{"formula": "AlSiP", "sg": "Cm, #8", "xc": "SOGGA", "remark": "doubtful", "average high-frequency dielectric constant": 10.44, "directionally averaged long-wavelength refractive index": 3.230}
{"formula": "rubidium cadmium trichloride (RbCdCl3)", "sg": "P63/mmc, #194", "xc": "r2SCAN meta-GGA", "average high-frequency dielectric constant": 2.758, "directionally averaged long-wavelength refractive index": 1.661, "ne − no": 0.057, "measured": "RbCdCl3 (Pnma): refractive index = 1.696 (powder, at 589 nm, middle principal value, grain immersion in white light)"}
{"formula": "YBO2S", "sg": "Cmc21", "xc": "DFT (PBEsol)", "average high-frequency dielectric constant": 3.950, "directionally averaged long-wavelength refractive index": 1.988}
{"formula": "Ba4Bi3SbO10", "sg": "P1, #1", "xc": "DFT (PBEsol)", "average high-frequency dielectric constant": 5.311, "directionally averaged long-wavelength refractive index": 2.305}
{"formula": "Ga4AlP5", "sg": "Imm2, #44", "xc": "r2SCAN meta-GGA", "average high-frequency dielectric constant": 8.922, "directionally averaged long-wavelength refractive index": 2.987}
{"formula": "ZnIn3AsTe4", "sg": "P1, #1", "xc": "r2SCAN meta-GGA", "remark": "doubtful", "average high-frequency dielectric constant": 9.257, "directionally averaged long-wavelength refractive index": 3.042}
{"formula": "RbKHgTe", "sg": "I-4m2", "xc": "r²SCAN+D4", "average high-frequency dielectric constant": 5.692, "directionally averaged long-wavelength refractive index": 2.386, "ne − no": 0.000}
{"formula": "Fr6S2IBr", "sg": "P-6m2, #187", "xc": "r²SCAN+D4", "average high-frequency dielectric constant": 3.139, "directionally averaged long-wavelength refractive index": 1.772}
{"formula": "Al2GeTe", "sg": "I-42d, #122", "case": "+2.25% shear strain between [100] and [001]", "xc": "DFT (PBEsol)", "remark": "doubtful", "average high-frequency dielectric constant": 11.89, "directionally averaged long-wavelength refractive index": 3.448}
{"formula": "TiSiC2", "sg": "R3m, #160", "case": "+1% biaxial strain in the (0001) plane", "xc": "DFT (PBEsol)", "remark": "doubtful", "average high-frequency dielectric constant": 14.09, "directionally averaged long-wavelength refractive index": 3.753}
{"formula": "CaMgS2", "sg": "Cmcm, #63", "xc": "DFT-LDA", "average high-frequency dielectric constant": 5.109, "directionally averaged long-wavelength refractive index": 2.260}
{"formula": "YTl2BiSe2S2", "sg": "P2/m, #10", "xc": "DFT (PBEsol)", "remark": "doubtful", "average high-frequency dielectric constant": 12.79, "directionally averaged long-wavelength refractive index": 3.577}
{"formula": "Na2MgZrSe4", "sg": "P2/m, #10", "case": "-0.5% biaxial strain in the (010) plane", "xc": "r2SCAN meta-GGA", "remark": "doubtful", "average high-frequency dielectric constant": 6.569, "directionally averaged long-wavelength refractive index": 2.563}
{"formula": "zinc orthogermanate (Zn2GeO4)", "sg": "Imma, #74", "case": "on the lattice of Zn2SiO4", "xc": "r²SCAN+D3(BJ)", "average high-frequency dielectric constant": 3.998, "directionally averaged long-wavelength refractive index": 2.000, "measured": "unstrained Zn2GeO4 (R-3): refractive index = 1.769 (at 589 nm, middle principal value)"}
{"formula": "BaSrZr2O6", "sg": "R3, #146", "xc": "DFT (PBEsol)", "average high-frequency dielectric constant": 4.192, "directionally averaged long-wavelength refractive index": 2.047, "ne − no": -0.108}
{"formula": "Ag2ZnBr4", "sg": "I-4", "case": "on the lattice of Ag2ZnCl4", "xc": "r2SCAN meta-GGA", "average high-frequency dielectric constant": 4.146, "directionally averaged long-wavelength refractive index": 2.036, "ne − no": -0.039}